Simulation summary

crystal & symmetry & system & functional & remark & result & observed \\
\hline
Zn2Be2TeSe3 & No. 6 & biaxial ε∥ = -1%, (100) plane & HSE12 & - & computed minimum direct energy gap 2.646 eV; energy relative to the unstrained structure 1.989 meV/atom; average in-plane normal stress (+ tensile, − compressive) -1.524 GPa & - \\
Cd5S2Te3 & No. 160 & - & DFT (PBEsol) & doubtful: the gap is so narrow that the bands may be crossed or inverted & computed minimum direct energy gap 0.043 eV & - \\
InCa2SbO6 & No. 12 & - & hybrid DFT (HSE06) & - & computed minimum direct energy gap 4.014 eV & InCa2SbO6 (P21/c): band gap 4.5 eV (powder, diffuse reflectance) \\
ZnCaOS & No. 186 & uniaxial strain ε = -1.5% along [11-20] & hybrid DFT (HSE06) & - & computed minimum direct energy gap 4.030 eV & unstrained ZnCaOS (hexagonal, P63mc): band gap 3.7 eV \\
Sn2ZrS3Se3 & No. 156 & - & HSE06+D3(BJ) & - & computed minimum direct energy gap 1.669 eV; hole eff. mass (directional harmonic avg.) 0.272 mₑ & - \\
8H-SiC & - & +3% strain along the [1-100] axis, no transverse cell relaxation & mTASK & - & computed minimum direct energy gap 3.602 eV & unstrained SiC (cubic, F-43m): smallest direct gap 6.0 eV (300 K) \\
Na2O & P42/mnm & - & ωB97X & - & computed minimum direct energy gap 7.017 eV & - \\
ε-InSe & - & biaxial ε∥ = -1.2%, (0001) plane & r²SCANh & - & computed minimum direct energy gap 1.541 eV & unstrained InSe (P-6m2): band gap 1.31 eV (4 K, near-band-edge photoluminescence peak) \\
Li4KCsAsP & No. 25 & in the unit cell of CsRbLi4AsP & DFT (r2SCAN) & - & computed minimum direct energy gap 0.993 eV & - \\
AlIn3As3Sb & No. 160 & - & HISS+SOC & doubtful: the gap is so narrow that the bands may be crossed or inverted & computed minimum direct energy gap 0.047 eV & - \\
HfSiO4 & No. 113 & - & LMBJ & - & computed minimum direct energy gap 5.309 eV & - \\
Mg3K2SiP4 & No. 21 & - & Hartree-Fock & - & computed minimum direct energy gap 8.010 eV & - \\
Na2MgGeTe4 & I-42m & - & hybrid DFT (HSE06) & - & computed minimum direct energy gap 0.971 eV & - \\
MgLaCuP2 & P3m1 & - & PBEsol+D3(BJ) & - & computed minimum direct energy gap 1.095 eV & - \\
TlLi2I3 & No. 115 & under 3 GPa pressure & vdW-DF3-opt1 & - & computed minimum direct energy gap 3.127 eV & - \\
BiP3 & No. 146 & - & QSGW & - & computed minimum direct energy gap 1.204 eV & - \\